{"formula": "Ba4PbHf5O15", "sg": "P4/mmm, tetragonal", "xc": "MACE-MPA-0 (machine-learned potential)", "volume [Å³ per atom]": 14.8}
{"formula": "TaSi4C5", "sg": "P3m1, trigonal", "xc": "MACE-MPA-0 (machine-learned potential)", "remark": "without LO-TO splitting", "highest zone-center phonon frequency [cm⁻¹]": 819}
{"formula": "CaZnO2", "sg": "P3m1, trigonal", "xc": "GW (G0W0@PBEsol)", "calculated band gap [eV]": 3.18}
{"formula": "ordered W0.5Mo0.5Se2", "sg": "P-6m2, hexagonal", "xc": "GFN1-xTB (tight binding)", "remark": "doubtful: it relaxed to a cell whose proportions differ from the given one's by over 8%", "calculated band gap [eV]": 1.10, "experimental value": "W0.5Mo0.5Se2 (monolayer, P63/mmc): optical gap 1.57 eV (monolayer, 300 K, photoluminescence)"}
{"formula": "manganese disulphide", "sg": "Pnnm, orthorhombic", "case": "+1.5% [100] uniaxial strain, lateral dimensions fixed", "xc": "r2SCAN", "largest spin moment on one atom [μB]": 1.519, "experimental value": "unstrained MnS2 (pyrite, Pa-3): ordered moment 5 μB (for Mn)"}
{"formula": "tungstenite (tungsten disulphide)", "sg": "P6_3/mmc, hexagonal", "case": "-1.5% (0001) biaxial strain", "xc": "GFN1-xTB (tight binding)", "hole mass (harmonic mean over directions) [m_e]": 0.705, "energy relative to the unstrained cell [meV/atom]": 5.915, "mean in-plane stress, positive in tension [GPa]": -3.799, "experimental value": "WS2 (single-layer 2H, P63/mmc): hole mass 0.45 m_e (monolayer, doped, 85 K, ARPES)"}
{"formula": "layered perovskite K2La2Ti3O10", "xc": "PBE", "mean electron effective mass [electron masses]": 0.64}
{"formula": "FeRuP", "sg": "Amm2, orthorhombic", "xc": "RPBE", "density of states within about 0.2 eV of the Fermi level [states/eV per atom]": 0.848, "spin polarisation near the Fermi level [%]": -12.03, "largest spin moment on one atom [μB]": 2.627}